Simulation summary

c-BN, -1.5% axial strain along [111] at fixed cross-section by PBE0-1/3 -> theoretical band gap E_g 7.22 eV [experimental value: unstrained BN (zincblende, F-43m): band gap 6.4 eV (300 K, indirect)]
PtGe₂ (platinum germanide) in Pnnm, No. 58, (001) in-plane biaxial strain of +2% by PBEsol -> cell volume per atom 17.8 Å^3/atom [experimental value: unstrained PtGe2 (Pnnm): volume 17.39 Å³/atom (diffraction)]
AgSbO₃ in C2/m, No. 12 by HSE06 -> theoretical minimum direct band gap 1.922 eV [experimental value: AgSbO3 (Fd-3m): band gap 2.3 eV (powder, spectroscopic ellipsometry)]
ordered Ta₀.₅Nb₀.₅V₂ in F-43m, No. 216 by HSE12s -> lowest q = 0 optical phonon frequency ν_opt (minus sign if imaginary) 171.0 1/cm
Cd₃NCl₂I in Pm, No. 6 by LDA -> CBM effective mass 0.17 m0
Sr₄Au₂AsP in P2/m, No. 10 by PBEsol+D3 -> theoretical band gap E_g 0.30 eV
LaPtCu₂ intermetallic in R3m, No. 160, in the unit cell of LaNiCu₂ by PBEsol (remark: without LO-TO splitting) -> maximum zone-center phonon frequency (no LO-TO splitting) 264 1/cm
TiS (titanium sulfide) in P6₃/mmc, No. 194, (10-10) in-plane biaxial strain of -0.8% by r2SCAN -> theoretical band gap E_g 0.00 eV
AsAt₃ in R-3, No. 148, pressurized to 1.5 GPa by HSE06+D3 -> theoretical minimum direct band gap 2.049 eV
Fe₆TlGe (iron thallium germanide) in P4/mmm, No. 123 by r²SCAN+rVV10 -> cell volume per atom 13.1 Å^3/atom
Pb3Ge5 in Pmm2 by r2SCAN -> cell volume per atom 29.4 Å^3/atom
Ba₂Zn₂O₂SeTe in P3m1, No. 156 by PBEsol -> elastic stiffness constant C13 30.22 GPa, elastic stiffness constant C33 71.73 GPa, elastic stiffness constant C44 24.17 GPa, Poisson's ratio ν_H in the Hill approximation 0.299, polycrystalline longitudinal sound velocity 3.846 km s⁻¹, S-wave velocity of the polycrystalline material 2.059 km s⁻¹
Na₂LaBiTe₂S₂ in P2/m, No. 10 by r2SCAN -> maximum zone-centre vibrational frequency of the computational cell 220.7 1/cm
Ni₇Ge (nickel germanide) in Fm-3m, No. 225, (001) in-plane biaxial strain of +3.6% by r2SCAN -> cell volume per atom 11.1 Å^3/atom
InGa₂As₃ (indium gallium arsenide) in Imm2, No. 44 by PBEsol -> cell volume per atom 24.4 Å^3/atom
B19 NbPt, -1.6% [001] uniaxial strain by r2SCAN (remark: without LO-TO splitting) -> maximum zone-center phonon frequency (no LO-TO splitting) 218 1/cm
WTiSi3C5 in P3m1 by HISS (remark: doubtful: the cell's symmetry or starting geometry may have kept it from a lower structure) -> lowest q = 0 optical phonon frequency ν_opt (minus sign if imaginary) -150.1 1/cm
La2Ag2Al in Immm, on the lattice of Ca2Ag2Al by HSE06 -> lowest q = 0 optical phonon frequency ν_opt (minus sign if imaginary) 65.04 1/cm
Nb₂CSi in Imm2, No. 44 by PET-MAD-S 1.6 (machine-learned potential) -> cell volume per atom 13.2 Å^3/atom
BAl₂P₃ in Immm, No. 71 by PBEsol (remark: doubtful: it relaxed to a cell whose proportions differ from the given one's by over 8%) -> cell volume per atom 13.7 Å^3/atom
CsCl-type RhMg in Pm-3m, No. 221 by PET-OMAD-S (machine-learned potential) -> cell volume per atom 14.6 Å^3/atom [experimental value: volume 14.88 Å³/atom (diffraction)]
AlB₂P₂As in I-4m2, No. 119, (001) in-plane biaxial strain of +1% by r2SCAN -> cell volume per atom 15.3 Å^3/atom
ScInAlN₃ (scandium indium aluminum nitride) in P3m1, No. 156 by PBEsol -> θ_D^el 699.5 K
Rb₃At₂IBr₃Cl₃ in Cm, No. 8 by PBEsol -> bulk modulus K 10 GPa